Calculated properties

GW (G0W0@PBE) predicts that rocksalt BaS has a computed minimum direct band gap of 3.703 eV. As measured, BaS (Fm-3m) has a smallest direct gap of 3.94 eV (NaCl structure, 2 K, at X).
revPBE predicts that a two-dimensional (2D) nanosheet of SnGeS4 (using the SnGeSe4 cell parameters) has a computed minimum direct band gap of 1.233 eV.
DFT-LDA predicts that La2RuAlO6 [P4/mmm] has a ΔE_f of -3.05 eV/atom.
vdW-DF-cx predicts that orthorhombic SrPbO3 [Imma] (remark: doubtful: it includes the strain energy of another functional's geometry) has a ΔE_f of -1.88 eV/atom. Experimentally, SrPbO3 (Pnma) has a formation enthalpy of -949.4 kJ/mol (powder, 298.15 K, isoperibol solution calorimetry in 6M HCl).
GGA-PBEsol gives rhombohedral Mg6ZnO7 [R-3m] ((10-10) biaxial strain, ε = -2.25%) a m_e* of 0.45 m_0.
GGA-PBEsol predicts that Nb3Al [Pm-3n] (on the lattice of Nb3Pb) has a computed bandgap energy of 0.00 eV. When unstrained Nb3Al (Pm-3n) is measured, the band gap is 0 eV (a metal, no gap).
PET-OMat-S (machine-learned potential) gives hexagonal Co6PtNi [P-6m2] an atomic volume of 11.5 Å³ per atom.
GGA-PBE predicts that Si3Ge3N8 [Pm] (-0.5% biaxial strain in the (001) plane) has a longest Ge bond length in the first coordination shell of 1.867 Å and an ε_zz (z normal to the (001) plane) of 0.365 %.
HSE gives a two-dimensional (2D) nanosheet of Sb2S3 (biaxial in-plane strain ε = +1%) an electron affinity (EA) of 5.10 eV.
EAM (force field) predicts that cubic NiZr [Pm-3m] has an atomic volume of 15.6 Å³ per atom. In experiments on NiZr (Cmcm), the volume is 16.65 Å³/atom (diffraction).
PET-MAD-S 1.6 (machine-learned potential) predicts that cubic BaCl2 has a bulk elastic modulus of 31 GPa. Experiment gives BaCl2 (Pnma) a bulk modulus of 47.2 GPa.
PBE+D3 predicts that HgZn5S4Se2 [Cm] (+1.5% biaxial strain in the (001) plane, other dimensions held) has a m_h* (harmonic average over directions) of 0.386 m_0.
GGA-PBEsol predicts that B1 YAs has an atomic volume of 23.7 Å³ per atom. Experiment gives it a volume of 24.21 Å³/atom (diffraction).
GGA-PBEsol predicts that orthorhombic V2NbMoO8 [Cmmm] has a ΔE_f of -2.41 eV/atom.
DFT-LDA predicts that trigonal SbGaN2 [P3m1] has an atomic volume of 15.2 Å³ per atom.
GGA-PBEsol gives monoclinic Hf2ZrSe4Te2 [C2/m] ((100) biaxial strain, ε = +2.4%) (remark: doubtful) a DOS near E_F (about ±0.2 eV) of 0.155 states/eV per atom.
r²SCAN predicts that orthorhombic TiTaNbN3 [Imm2] ((010) biaxial strain, ε = +1.2%) has a computed bandgap energy of 0.00 eV.
GGA-PBE gives hexagonal Li2Fe3TeO8 [P63mc] ((0001) biaxial strain, ε = +3%) a lattice parameter a of 6.134 Å, a cell length c of 9.688 Å, a density of 4.597 g/cc, a mean nearest-neighbour distance of 1.978 Å, a distance from oxygen to the closest atom in its first coordination shell of 1.849 Å and a longest O bond length in the first coordination shell of 2.163 Å.
GGA-PBE predicts that orthorhombic SnSi3C2Ge2 [Amm2] has a computed bandgap energy of 0.00 eV.
PET-OMat-S+D3(BJ) (machine-learned potential) predicts that tetragonal Sc4InN5 [I4/m] has an atomic volume of 11.5 Å³ per atom.
PET-OMat-S (machine-learned potential) gives tetragonal CdHgSnTe4 [I-4] a bulk elastic modulus of 20 GPa.
PBE+U predicts that tetragonal BaPbTiO4 [I4mm] has a m_h* (harmonic average over directions) of 0.818 m_0.
GGA-PBEsol gives a sheet of SnSb2Te4 a mean nearest-neighbour distance of 3.042 Å, a geometric thickness (center to center of the outermost atoms) of 11.02 Å, a lattice parameter a of 4.294 Å and a mean distance between the antimony site and the 6 closest atoms of 3.070 Å.
PBE0 predicts that Cd2PbSSe2 [I-4m2] (on the lattice of Cd2HgSSe2) has a computed bandgap energy of 2.36 eV.